Simulation summary

Task: estimate the HSE result for Ba2F5 [Ibam].
Answer: heat of formation -3.27 eV atom⁻¹

Q: What does GGA-PBEsol give for InAuZrCl₆ [No. 156]?
A: The average ε_∞ is 3.966 and the isotropically averaged refractive index n(λ → ∞) is 1.992.

Task: estimate the MACE-MPA-0 (machine-learned potential) result for Nb₃Mo₃PtAl [No. 146].
Answer: frequency of the lowest Γ-point optical mode (negative values denote imaginary frequencies) 76.15 cm⁻¹

Q: What does GGA-PBEsol give for GaAl₃As₃Sb [No. 25] (remark: doubtful)?
A: The static ε_r is 13.3.

Q: What does rev-vdW-DF2 give for AgAlS₂ [No. 166] (+1% biaxial strain in the (0001) plane)?
A: The E(ε) − E(0) is 1.523 meV/atom and the average in-plane normal stress (+ tensile, − compressive) is 1.317 GPa.

Task: estimate the GGA-PBEsol result for ZrNbV₂N₄ [No. 25].
Answer: resistivity ρ at 300 K 35.4 μΩ·cm

Task: estimate the r2SCAN0 result for HgTe [No. 154] (+3.6% shear strain between [11-20] and [0001]).
Answer: calculated lowest direct bandgap 2.178 eV
In experiments on unstrained HgTe (F-43m), the band gap is 0 eV (a semimetal, at an unstated temperature).

Task: estimate the OFR2 result for BaIn2Ga2 [I4/mmm] (+1.2% biaxial strain in the (110) plane).
Answer: cell volume per atom 25.5 Å^3/atom